DFT results

crystal	symmetry	system	theory	remark	result	experiment
ω-Zr	P6/mmm	-	DFT-HSE06	-	average volume per atom 23.1 Å³ per atom	Zr (Im-3m): volume 23.72 Å³/atom (diffraction)
Sr2ZnCuO4	#38	-	SevenNet-0 (machine-learned potential)	-	highest phonon frequency at q = 0 for the cell used in the calculation 540.9 cm⁻¹; ΔH_mix relative to SrZnO2 (Cmcm) and SrCuO2 (Cmcm) 16.24 meV atom⁻¹	-
Cs2MgBrClI2	Immm	-	RS-DDH	-	calculated direct gap Eg,dir 5.587 eV	-
B2 CoSi	-	+0.5% uniaxial strain parallel to [001]	DFT-HSE06	-	N(E) within ~0.2 eV of EF 0.100 states/eV per atom; spin polarization near EF 47.82 %; largest local spin magnetic moment μ_spin 1.078 μB; strain energy per atom 0.079 meV atom⁻¹; tension-positive uniaxial stress 0.757 GPa	-
Al2InGa2As5	Cm	+2.4% biaxial strain in the (010) plane	DFT-PBEsol	-	strain energy per atom 11.68 meV atom⁻¹; average in-plane normal stress (+ tensile, − compressive) 3.201 GPa	-
LaYAl2	#38	at the lattice parameters of LaYGa2	DFT-r2SCAN	-	bulk resistivity at room temperature 86.5 μΩ-cm	-
ordered Sc0.75In0.25N	#139	3 GPa	DFT-r2SCAN	-	lowest zone-center optical phonon frequency (negative if imaginary) 177.9 cm⁻¹; orientation-averaged phonon thermal conductivity at 300 K 20.80 W m⁻¹ K⁻¹; lattice thermal conductivity perpendicular to the c axis at 300 K 21.86 W m⁻¹ K⁻¹; phonon thermal conductivity along the c-axis at 300 K 18.66 W m⁻¹ K⁻¹; mean phonon thermal conductivity κph at 300 K, excluding phonon-isotope scattering 20.82 W m⁻¹ K⁻¹	-
KSrIrH6	#216	-	SevenNet-l3i5 (machine-learned potential)	-	Hill-averaged shear modulus GH 13.21 GPa; Young's modulus (Voigt–Reuss–Hill average) 35.92 GPa; C11 61.03 GPa; C12 33.39 GPa; C44 12.82 GPa; Poisson's ratio (Voigt–Reuss–Hill average) 0.359	-
CaRhO6I	P312	on the lattice of BaRhO6I	DFT-r2SCAN	-	average nearest-neighbor distance 2.027 Å; average of the 6 shortest interatomic distances from the Ca site 2.633 Å	-
Cu2Al	#65	-	HISS	doubtful: it relaxed to a cell whose proportions differ from the given one's by over 8%	average volume per atom 12.6 Å³ per atom	-
HfO2	#12	-	DFT (LDA)	-	calculated direct gap Eg,dir 5.049 eV	HfO2 (phase not stated): smallest direct gap 5.9 eV
BaVNiAs2	#119	-	DFT-r2SCAN	without LO-TO splitting	highest-frequency Γ mode without LO–TO splitting 311 cm⁻¹	-
La5YAu4Ga2	#107	-	DFT-PBEsol	without LO-TO splitting	highest-frequency Γ mode without LO–TO splitting 161 cm⁻¹	-
ZnAl3	#187	-	DFT-PBEsol	-	average volume per atom 15.9 Å³ per atom	-
ordered AlP0.5As0.5	#166	-	revTPSS	-	N(E) within ~0.2 eV of EF 0.298 states/eV per atom	-
ordered In0.125Ga0.375Al0.5P	#160	-	PET-OMat-S (machine-learned potential)	without LO-TO splitting	highest-frequency Γ mode without LO–TO splitting 456 cm⁻¹	-
ordered HgSi0.25Ge0.75Te	#156	(0001) biaxial strain, ε = -0.75%	DFT-r2SCAN	-	N(E) within ~0.4 eV of EF 0.177 states/eV per atom; strain energy per atom 0.531 meV atom⁻¹; average in-plane normal stress (+ tensile, − compressive) -0.259 GPa	-
BaCuGe3	I4mm	-	DFT-HSE06	-	B0 63 GPa	-
Nb4Mo	#87	(001) biaxial strain, ε = -1%	DFT-r2SCAN	without LO-TO splitting	highest-frequency Γ mode without LO–TO splitting 222 cm⁻¹	-
TiGeO4	#119	(001) biaxial strain, ε = +1%	DFT-PBEsol	-	average volume per atom 11.2 Å³ per atom	-
PtTe	#166	(0001) biaxial strain, ε = -1.6%	rVV10	-	lowest zone-center optical phonon frequency (negative if imaginary) 81.85 cm⁻¹	-
Y2Pt3PdSi2	#156	-	DFT-PBEsol	-	bulk resistivity at room temperature 19.6 μΩ-cm	-
ScBiO3	#9	-	DFT-PBEsol	-	lowest zone-center optical phonon frequency (negative if imaginary) 23.06 cm⁻¹	-
Mg3CdAs8	C222	-	DFT-r2SCAN	-	B0 44 GPa	-
Zr3S3SeTe2	#8	(001) biaxial strain, ε = -3%	r²SCAN+D3(BJ)	-	lattice constant a 6.199 Å; unit cell dimension b 10.73 Å; c lattice constant 7.027 Å; volumetric mass density 5.163 g/cm^3; average nearest-neighbor distance 2.624 Å; d_min(Zr–first shell) 2.520 Å	-
BaSrN2Cl	#2	-	DFT (LDA)	doubtful: it includes the strain energy of another functional's geometry	ΔHf -1.52 eV per atom	-
SnGe2Te6	#15	-	DFT-PBEsol	-	average volume per atom 33.6 Å³ per atom	-
LiZn2ScSe4	#121	-	DFT-r2SCAN	-	lowest zone-center optical phonon frequency (negative if imaginary) 70.85 cm⁻¹	-
NiBi2	#12	+1.6% uniaxial strain parallel to [001]	DFT-r2SCAN	-	lattice constant a 12.98 Å; unit cell dimension b 4.041 Å; c lattice constant 5.650 Å; volumetric mass density 10.86 g/cm^3; average nearest-neighbor distance 2.677 Å; d_min(Bi–first shell) 2.707 Å	-
ordered In0.75Ga0.25Sb0.25P0.25As0.5	#8	-	DFT-HSE06	-	calculated band-gap energy 0.00 eV	-
Cs2AuInH6	#8	-	DFT-PBEsol	-	calculated band-gap energy 3.41 eV	-
Cu2ZnBr4	P-42m	at 1.5 GPa	AM05	without LO-TO splitting	highest-frequency Γ mode without LO–TO splitting 223 cm⁻¹	-